DFT results

At the GGA-PBE level, gallium monophosphide(110) (7.7 Å film) shows an IP of 5.42 eV. When it is measured, the ionisation energy is 6.01 eV ((110) face). At the r²SCAN level, CoRuSi$_{4}$(110) (C2/m) (10.7 Å film) (remark: doubtful: it includes the strain energy of another functional's geometry) shows a surface energy per unit area of 1.92 J/m². At the r²SCAN level, caesium nickel chloride (P6$_{3}$/mmc) shows a maximum spin magnetic moment on a single atom of 1.577 μB. Experimentally, CsNiCl3 (P63/mmc) has an ordered moment of 1.05 μB (for Ni, extrapolated to 0 K). According to PET-OMat-S (machine-learned potential), Zr$_{5}$HfN$_{6}$(100) (C2/m) (13.8 Å film) has a surface energy per unit area of 1.21 J/m². At the GGA-PBE level, L12 Cu$_{3}$Au(111) (6.4 Å film) shows a density of states within about 0.2 eV of the Fermi energy of 0.504 states/eV per atom. At the GGA-PBEsol level, Fe$_{4}$CoMnO$_{8}$ (F$\bar{4}$3m) shows a volume per atom of 9.4 A^3/atom. According to GGA-PBEsol, the Hg$_\text{Ga}$ defect (site 1 of 4) in Ga$_{2}$InAlN$_{2}$As$_{2}$ (Pmm2) (25% Hg) has a density of states within about 0.4 eV of the Fermi energy of 0.202 states/eV per atom. According to LDA, an ultrathin sheet of TiZrSe$_{4}$ (P2/m) (1 layer) has an E$_{vac}$ − E$_{F}$ of 5.54 eV. At the PBEsol+U level, rutile manganous fluoride(001) (9.9 Å film) (remark: not the ground state) shows a maximum spin magnetic moment on a single atom of 4.765 μB. According to GGA-PBE, a neutral Al interstitial in GaAlNAs (P3m1) (36-atom cell) has a density of states within about 0.4 eV of the Fermi energy of 0.147 states/eV per atom. According to GGA-PBE, NbTa$_{5}$(100) (P2/m) (11.4 Å film) (remark: doubtful: it includes the strain energy of another functional's geometry) has a surface energy per unit area of 2.74 J/m². At the GGA-PBE level, SnSi$_{3}$Ge$_{4}$ (P$\bar{4}$3m) shows a crystal density of 4.314 g cm⁻³, a mean nearest-neighbour distance of 2.472 Å, a cell length a of 5.748 Å, a Sn–neighbour distance averaged over the 4 closest atoms of 2.604 Å and a Si–neighbour distance averaged over the 4 closest atoms of 2.453 Å.